First-principles data

compound & space group & case & expt. & method & remark & magnetic moment [μB/atom] \\
\hline
MnPdTe2 & P-3m1 & -1.5% uniaxial strain along [0001] & - & DFT-LDA & - & 0.87 \\
intermetallic V₃Mn₃Sn₂ & P6̄m2 & - & - & WC & - & 0.43 \\
intermetallic Fe₆PtAu & P4/mmm & +1.5% uniaxial strain along [110] & - & GGA-PBEsol & - & 2.02 \\
ReLi2Cl6 & R-3 & - & - & rSCAN & not the ground state & 0.33 \\
HfTiV₂O₈ (hafnium titanium vanadium oxide) & P2 & at 3 GPa & - & r²SCAN & - & 0.17 \\
CeORbSe & Pmm2 & +2.4% biaxial strain in the (001) plane & - & GGA-PBEsol & - & 0.25 \\
NiGa₂O₄ (nickel gallium oxide) & R3m & +0.75% uniaxial strain along [0001] & - & GGA-PBE & - & 0.00 \\
intermetallic V₆Rh₇Ga₁₆ & Fm3̄m & - & - & GGA-PBE & - & 0.43 \\
CaMnSSe & Cm & +0.8% uniaxial strain along [100] & - & GGA-PBEsol & - & 0.00 \\
HfVO₄ (hafnium vanadium oxide) & P4/mmm & at 3 GPa & - & GGA-PBE & - & 0.17 \\
Ca₃Ge₂Mn₃Si & P6₃/mmc & - & - & GGA-PBE & - & 0.00 \\
intermetallic MnFeCo₆ & Fm3̄m & - & - & GGA-PBE & doubtful & 1.71 \\
EuRh₂As₂ (europium rhodium arsenide) & I4/mmm & on the lattice of EuFe2As2 & - & r²SCAN & - & 1.39 \\
FeB (iron boride) & Pnma & +2.4% uniaxial strain along [010], other dimensions held & unstrained FeB (Pnma): saturation moment per atom 0.549 μB (powder, magnetometry) & GGA-PBEsol & - & 0.55 \\
rhombohedral BiFeO₃ & - & - & BiFeO3 (perovskite): saturation moment per atom 0.01 μB (in a saturating field, 5 K, weak ferromagnetism of canted antiferromagnet, epitaxial film, SQUID magnetometry) & GGA-PBE & not the ground state & 0.78 \\
intermetallic Eu₂PtAu & Fm3̄m & - & - & GGA-PBE & - & 3.47 \\